Computed values

Bi2La3Te in Immm, No. 71 | r2SCAN | cell volume per atom: 36.1 Å³ per atom
Pd2Mo in Cmcm, No. 63, (100) slab, thickness t = 8.2 Å | PBEsol | γ_surf: 2.57 J/m^2
CuSrLiF6 in P312, No. 149, point defect Br_F, 1-in-18 replacement | r2SCAN | total spin magnetic moment of the cell: 6 μB | maximum local spin moment: 1.234 μB
Ni2Pt6Nb in C2/m, No. 12, (001) slab, thickness t = 11.5 Å | r2SCAN | work function: 5.21 eV
ZrVN2 in P4/mmm | PBEsol | cell volume per atom: 10.4 Å³ per atom
TaNi3 in Fmmm | r2SCAN | cell volume per atom: 12.0 Å³ per atom [lab value: TaNi3 (Pmmn): volume = 12.34 Å³/atom (diffraction)]
Zn3Mg3S2Te4 in Cm, No. 8 | LDA | calculated largest E_g near the Fermi energy: 1.102 eV | calculated occupied-unoccupied gap: 1.102 eV
Co3Cu in R-3m | MACE-MPA-0 (machine-learned potential) | lowest ω_opt(Γ) (< 0 if imaginary): 93.56 cm^-1
InCdCsP2 in C2/m, No. 12, (100) slab, thickness t = 6.8 Å | r2SCAN | IP: 3.56 eV
ordered Al0.75Ga0.25Sb0.75As0.25 in R3m, No. 160 | r2SCAN | a: 8.550 Å | c: 10.49 Å
Cu3Ag2Co2 in C2/m, No. 12, (001) slab, thickness t = 11.8 Å | optPBE-vdW | density of states within about 0.2 eV of the Fermi energy: 0.853 states/eV per atom | electron spin polarization in an energy window around E_F: -66.05 % | maximum local spin moment: 1.617 μB
Al2Ni2Co3Ti3 in C2/m, No. 12 | PBEsol | density of states within about 0.4 eV of the Fermi energy: 0.831 states/eV per atom
CuIrLaCa in Amm2, No. 38 | BEEF-vdW | density of states within about 0.2 eV of the Fermi energy: 0.581 states/eV per atom | average Fermi velocity: 3.930 10⁵ m/s
Rh2HfLa in P4/mmm, No. 123, (110) slab, thickness t = 4.6 Å | r2SCAN+SOC | γ_surf: 1.13 J/m^2
dicopper tin trisulfide in Cmc21, No. 36, (100) slab, thickness t = 17.0 Å | PBEsol+U (remark: doubtful: it includes the strain energy of another functional's geometry) | γ_surf: 0.29 J/m^2
CdI2-type titanium(IV) telluride, point defect Cr_Ti, 1-in-9 replacement | rev-vdW-DF2 | density of states within about 0.4 eV of the Fermi energy: 0.514 states/eV per atom | electron spin polarization in an energy window around E_F: 3.36 % | total spin magnetic moment of the cell: 2.684 μB | maximum local spin moment: 2.670 μB
BiSb3Te6, thin (010)-oriented layer, around 8 Å in thickness, indices relative to the ordered structure's axes, outermost Te exchanged for Se | r2SCAN | calculated bandgap: 0.73 eV
barium metatitanate in Amm2, No. 38, point defect Cr_Ti, 1-in-8 replacement | r2SCAN (remark: doubtful) | energy of substitution: 4.20 eV
BiRu8Y6Sb in P2/m, No. 10 | WC (remark: doubtful: it includes the strain energy of another functional's geometry) | energy of mixing ΔE_mix (reference states: Y3Ru4Sb and Y3Ru4Bi, both in space group R-3m): 0.281 meV atom⁻¹
Ni10Pd2Pt2CoMn in I4/mmm, No. 139 | PBEsol | ΔH_f: -0.01 eV/atom
PdBaAsO5 in C2/c, No. 15, point defect Sb_As, 1-in-4 replacement | r2SCAN | calculated largest E_g near the Fermi energy: 1.260 eV | calculated occupied-unoccupied gap: 0.000 eV
NiPt2Cr in P4/mmm, No. 123 | r2SCAN+SOC | density of states within about 0.4 eV of the Fermi energy: 0.969 states/eV per atom | maximum local spin moment: 3.108 μB | magnitude of the largest atomic orbital magnetic moment: 0.045 μB
Ir2NpSi2 in P4/nmm, No. 129, (100) slab, thickness t = 8.2 Å | r2SCAN (remark: not the ground state) | density of states within about 0.2 eV of the Fermi energy: 0.852 states/eV per atom | electron spin polarization in an energy window around E_F: 51.47 % | maximum local spin moment: 3.745 μB
SiBiTe3, 2D slab | HISS | E_vac − E_CBM: 3.71 eV
Cu8Ge in I4/mmm, No. 139 | r2SCAN+SOC (remark: doubtful: it includes the strain energy of another functional's geometry) | ΔH_f: 0.01 eV/atom
Hg2MgSe3 in Imm2, No. 44, (100) slab, thickness t = 8.6 Å | PBEsol | IP: 5.66 eV
TaZr2Se6 in R-3, No. 148, 2D slab, 1 monolayer | rVV10 | cleavage energy E_cl: 0.43 J/m^2
Cd4Hg3ZnS8 in Pm | r2SCAN | ΔH_f: -0.61 eV/atom
ordered TiTaGe1.5Si2.5 in C2, No. 5, point defect v_Si[0] (next to 1 Ge, 4 Si, 3 Ta and 2 Ti), 24-atom supercell | WC | density of states within about 0.4 eV of the Fermi energy: 0.414 states/eV per atom
InSbS3 in C2/m | rVV10 (remark: without LO-TO splitting) | highest Γ-point phonon frequency: 296 cm^-1
Fe2Ir in Cmcm | HSE06 (remark: not the ground state; doubtful) | net spin moment: 2.29 μB/atom
AlNiRuTi in F-43m, No. 216, point defect v_Ni[0], 32-atom supercell, elemental reference states | SevenNet-0 (machine-learned potential) | formation enthalpy: 1.57 eV